Benchmark for CdCuF4 (I4/mcm)

Lattice constant c
- calculated, PBE: 10.42 Å
- measured: 10.32 Å (293 K, diffraction)

Lattice constant a
- calculated, PBE: 5.449 Å
- measured: 5.328 Å (293 K, diffraction)

Volume
- calculated, r2SCAN+rVV10: 12.03 Å³/atom
- calculated, SevenNet-0 (machine-learned potential): 12.92 Å³/atom
- calculated, r2SCAN: 12.17 Å³/atom
- calculated, PBEsol+U: 12.15 Å³/atom
- calculated, PBE: 12.89 Å³/atom
- calculated, r2SCAN+U: 12.17 Å³/atom
- calculated, r2SCAN+U+rVV10: 12 Å³/atom
- measured: 12.21 Å³/atom (293 K, diffraction)